Task: estimate the GW (G0W0@HSE06) result for Ba2AlNbO6 (barium aluminum niobium oxide) (Fm-3m).
Answer: calculated E_gap 5.2 eV

Task: estimate the MS-PBEl result for Si2CGe (P-4m2) (under 5 GPa).
Answer: density of states within about 0.2 eV of the Fermi energy 0.160 states/eV per atom and Fermi velocity averaged over the Fermi surface 4.617 10⁵ m/s

Q: What does PBEsol give for HfGa5 intermetallic (Cmmm) (in the unit cell of HfAl5)?
A: The frequency of the lowest Γ-point optical mode (negative values denote imaginary frequencies) is 56.48 1/cm.

Q: What does PET-OMAD-S (machine-learned potential) give for ordered Sn0.1Si0.9 (I-4)?
A: The elastic stiffness constant C44 is 55.07 GPa, the Poisson's ratio (Voigt–Reuss–Hill average) is 0.269, the hardness (Vickers, empirical estimate) is 6.660 GPa, the vL (polycrystal) is 6.926 km/s, the polycrystalline transverse sound velocity is 3.891 km/s and the Debye temperature derived from elastic moduli is 465.9 K.

Task: estimate the HISS result for AlB2-type CrB2.
Answer: cell volume per atom 8 Å^3/atom
Experiment gives it a volume of 7.82 Å³/atom (diffraction).

Q: What does vdW-DF-cx give for Ag3Sb (silver antimonide) (Pmmn) (remark: without LO-TO splitting)?
A: The maximum zone-center phonon frequency (no LO-TO splitting) is 157 1/cm.

Q: What does PBEsol give for ScCoNi2B2 (scandium cobalt nickel boride) (Cccm)?
A: The enthalpy of formation is -0.6 eV per atom.

Q: What does PBEsol give for VNbWC3 (I4mm) (remark: without LO-TO splitting)?
A: The maximum zone-center phonon frequency (no LO-TO splitting) is 749 1/cm.

Q: What does PBEsol give for Bi6WO12 (R-3) (+3% shear strain between [1-100] and [11-20])?
A: The frequency of the lowest Γ-point optical mode (negative values denote imaginary frequencies) is 65.97 1/cm, the mean electronic dielectric constant ε∞ is 7.167 and the direction-averaged n(0) is 2.677.

Task: estimate the r²SCAN result for ordered Ba2InAl0.5Ga0.5O5 (Imm2).
Answer: Debye temperature derived from elastic moduli 404.1 K

Task: estimate the HSE06 result for LaAg2GeSi (I4mm).
Answer: frequency of the lowest Γ-point optical mode (negative values denote imaginary frequencies) 87.59 1/cm

Q: What does r²SCAN give for BaSrMgMoO6 (F-43m)?
A: The calculated E_gap is 2.5 eV.

Task: estimate the HISS result for CdIr2Sn2 (P-3m1).
Answer: frequency of the lowest Γ-point optical mode (negative values denote imaginary frequencies) 80.50 1/cm

Task: estimate the PBEsol result for Y4RuCo intermetallic (I422) (in the unit cell of Sc4RuCo) (remark: without LO-TO splitting).
Answer: maximum zone-center phonon frequency (no LO-TO splitting) 248 1/cm

Task: estimate the PET-OMat-S (machine-learned potential) result for BaCu2Al intermetallic (P6_3/mmc).
Answer: elastic stiffness constant C44 8.63 GPa, Poisson's ratio (Voigt–Reuss–Hill average) 0.314, vL (polycrystal) 3.724 km/s, polycrystalline transverse sound velocity 1.938 km/s and Debye temperature derived from elastic moduli 226.6 K

Q: What does rVV10 give for Zr2TiSe3H3I3 (Cm)?
A: The cell volume per atom is 21 Å^3/atom.

Q: What does PBEsol give for La2YScO8 (lanthanum yttrium scandium oxide) (Cm)?
A: The directionally averaged hole effective mass (harmonic mean) is 1.877 mₑ, the shear modulus (VRH average) is 53.27 GPa, the E_VRH is 142.2 GPa, the maximum zone-centre phonon frequency ω_max of the modelled cell is 867.4 1/cm, the LaYO4–LaScO4 mixing energy (Cm endmembers as reference) is 3.232 meV/atom and the Poisson's ratio (Voigt–Reuss–Hill average) is 0.334.

Task: estimate the vdW-DF3-opt2 result for Nb2W5 (R-3m) (-0.5% biaxial strain in the (0001) plane).
Answer: density of states within about 0.2 eV of the Fermi energy 0.412 states/eV per atom, energy relative to the unstrained structure 1.357 meV/atom and direction-averaged in-plane stress σip (positive for tension) -2.073 GPa

Task: estimate the r²SCAN result for Cu3C (copper carbide) (R-3c) (in the unit cell of Ni3C).
Answer: calculated E_gap 0.0 eV

Q: What does vdW-DF3-opt2 give for Cs2Te5 (cesium telluride) (C2/m)?
A: The enthalpy of formation is -0.6 eV per atom.

Q: What does BEEF-vdW give for BeAg2SiS4 (I-42m)?
A: The elastic stiffness constant C33 is 108.7 GPa, the elastic stiffness constant C44 is 26.97 GPa, the maximum zone-centre phonon frequency ω_max of the modelled cell is 571.0 1/cm, the Poisson's ratio (Voigt–Reuss–Hill average) is 0.324, the vL (polycrystal) is 4.926 km/s and the polycrystalline transverse sound velocity is 2.516 km/s.

Q: What does r²SCAN give for Sn2PdTeS4Se (P1) (remark: doubtful: it includes the strain energy of another functional's geometry)?
A: The enthalpy of formation is -0.4 eV per atom.

Task: estimate the HSE06 result for RbCdCl2Br (P4/mmm).
Answer: cell volume per atom 30 Å^3/atom

Q: What does HISS give for InGa2PAs2 (Cm)?
A: The calculated minimum direct band gap is 1.547 eV.

Q: What does PBEsol+DMFT give for BaTiNiAs2 (barium titanium nickel arsenide) (I-4m2)?
A: The long-time d-shell moment in the paramagnet (maximum over sites) is 0.066 μB and the maximum equal-time d-shell moment is 1.609 μB.

Q: What does HSE06 give for TiNbC (titanium niobium carbide) (Cm) (remark: doubtful: the cells may differ in a second way, such as a distortion that only some of them made, so their differences needn't come from the stated change)?
A: The maximum zone-centre phonon frequency ω_max of the modelled cell is 675.8 1/cm.

Task: estimate the PBEsol+D3 result for CdI2-type SiS2 (P-3m1) (remark: without LO-TO splitting).
Answer: maximum zone-center phonon frequency (no LO-TO splitting) 575 1/cm
Experimentally, SiS2 (bulk chain structure of edge-sharing tetrahedra, Ibam) has a highest zone-centre phonon of 630 cm⁻¹ (Raman).

Task: estimate the PBEsol result for Rh3Zn intermetallic (Pmmm).
Answer: electrical resistivity at 300 K 15 μΩ cm

Task: estimate the AK13 result for Li8SF6 (R-3).
Answer: electron band mass 1.33 mₑ

Q: What does MACE-MPA-0 (machine-learned potential) give for Ta3NbVN5 (P3m1)?
A: The bulk modulus K is 331 GPa.

Task: estimate the PBEsol+DMFT result for CuO (Fm-3m).
Answer: long-time d-shell moment in the paramagnet (maximum over sites) 0.921 μB and maximum equal-time d-shell moment 0.962 μB

Q: What does GW (G0W0@HSE06) give for Na2TiF6 (sodium titanium fluoride) (P-31m)?
A: The calculated E_gap is 10.3 eV.